- Rb2LiZrOF5 in I4mm: DFT-HSE06 theoretical electronic band gap 6.9 eV
- ZrCu2Ni2Ga in Imm2: DFT-HSE06 density of states within about 0.2 eV of the Fermi energy 0.545 states/eV per atom
- InGa5P3Sb3 in P3m1: DFT-PBEsol V/N 25 Å³/atom
- Cu2InGaSe2S2 in Fmm2: DFT-PBEsol (remark: without LO-TO splitting) maximum zone-center phonon frequency (no LO-TO splitting) 324 cm-1
- YClBr2 in C2/m, +1.5% biaxial strain in the (001) plane: PET-MAD-S 1.6+D3(BJ) (machine-learned potential) strain energy E_s 1.670 meV per atom, ⟨σ_∥⟩ (tension positive) 0.515 GPa
- Ba2MgCdZn2Se6 in C2/m: DFT-PBEsol (remark: without LO-TO splitting) maximum zone-center phonon frequency (no LO-TO splitting) 245 cm-1
- ordered In0.5Ga0.5N in R-3m, at 3 GPa: DFT-r2SCAN theoretical smallest valence-to-conduction band gap at the same k-point 1.237 eV; vs experiment: In0.5Ga0.5N (alloy, wurtzite, P63mc): band gap = 1.75 eV (film, 295 K, optical absorption)
- SrLiSb in P-6m2: HISS+SOC lowest zone-center optical phonon frequency (negative if imaginary) 89.74 cm-1
- pseudobrookite-type Al2TiO5, +1.2% uniaxial strain along [010]: MACE-MPA-0 (machine-learned potential) strain energy E_s 1.285 meV per atom, axial stress under uniaxial loading (tensile positive) 3.269 GPa
- CrFe4Pd in F-43m: DFT-HSE06 V/N 14 Å³/atom
- TaTi3C4 in Cmmm: DFT-r2SCAN electron-phonon interaction constant lambda 0.380, electronic mean free path at T = 300 K 9.666 nm
- Ti2WCu in P4/mmm: PBEsol+DMFT largest long-lived d-shell local moment in the paramagnetic state 0.107 Bohr magnetons, max. d-shell μ_inst 1.622 Bohr magnetons, quasiparticle mass enhancement factor m*/m_b 1.102
- GaAl2N3 in Immm, at 4 GPa: DFT-r2SCAN lowest zone-center optical phonon frequency (negative if imaginary) 213.8 cm-1, mean phonon thermal conductivity κ_ph at a temperature of 300 K 31.45 W/(m K), direction-averaged lattice contribution to the thermal conductivity at 300 K with every element isotopically pure 31.73 W/(m K)
- cubic Laves phase NbCr2: DFT-PBEsol (remark: without LO-TO splitting) maximum zone-center phonon frequency (no LO-TO splitting) 416 cm-1
- ordered GaP0.4As0.6 in R3m: HLE16 theoretical smallest valence-to-conduction band gap at the same k-point 1.239 eV; vs experiment: GaP0.4As0.6 (alloy, F-43m): band gap = 1.91 eV (300 K)
- half-Heusler CoNbSb in F-43m: DFT-HSE06 V/N 17 Å³/atom
- SrMg2Cu2 in I4/mmm: DFT-r2SCAN lowest zone-center optical phonon frequency (negative if imaginary) 106.0 cm-1
- CaPtCN in P4/nmm, on the lattice of CaNiCN: DFT-HSE06 density of states within about 0.2 eV of the Fermi energy 0.143 states/eV per atom
- Zn2InAl3O8 in R-3m: PET-OMat-S (machine-learned potential) (remark: without LO-TO splitting) maximum zone-center phonon frequency (no LO-TO splitting) 677 cm-1
- ordered Ge0.6875Sn0.3125 in P3m1: DFT-r2SCAN density of states within about 0.4 eV of the Fermi energy 0.130 states/eV per atom
- Sc2ZnTiO6 in R-3: r2SCAN+D3(BJ)-ATM (remark: doubtful) electron effective mass m* 1.83 m₀
- ZrPd2Au in I4/mmm: DFT-PBEsol elastic tensor component C13 147.9 GPa, elastic tensor component C33 273.1 GPa, elastic tensor component C44 94.29 GPa, polarization-averaged intraband plasma energy 4.500 eV, in-plane Drude plasma frequency 4.577 eV, c-axis Drude plasma frequency 4.341 eV
- CsK3Cl4 in Cmmm, +1.5% biaxial strain in the (010) plane: DFT-HSE06 lowest zone-center optical phonon frequency (negative if imaginary) 46.68 cm-1
- BeZnPbTe3 in Cc, on the lattice of BeZnCdTe3: DD-RSH-CAM+SOC theoretical smallest valence-to-conduction band gap at the same k-point 1.409 eV